Simulation summary

Rb2Mg8YLuSb8 (C2/m), -2% biaxial strain in the (001) plane by revPBE (remark: doubtful: the gap is so narrow that the bands may be crossed or inverted) => calculated smallest direct gap 0.498 eV
In$_{2}$GaAlO$_{6}$ (Cm, No. 8) by LAK => calculated smallest direct gap 2.807 eV
Sr$_{2}$ZrSnO$_{6}$ (Fm$\bar{3}$m, No. 225) by DFT (r2SCAN) => calculated smallest direct gap 4.982 eV
GaAl2P2Sb (Imm2), on the lattice of GaAl2P2As by HSE06@PBE => calculated smallest direct gap 1.472 eV
MgZnGe$_{2}$O$_{6}$ (R3, No. 146) by r²SCAN+rVV10 => calculated smallest direct gap 3.713 eV
ScBiO$_{3}$ (P6$_{3}$/mmc, No. 194), under 9 GPa pressure by DFT-PBE => calculated smallest direct gap 1.641 eV
InAlPAs (P3m1, No. 156) by hybrid DFT (HSE06) => calculated smallest direct gap 1.495 eV
PbSnO$_{3}$ (P4mm, No. 99) by hybrid DFT (HSE06) => calculated smallest direct gap 3.392 eV; vs experiment: PbSnO3 (Fd-3m): band gap 2.8 eV (powder, UV-vis diffuse reflectance)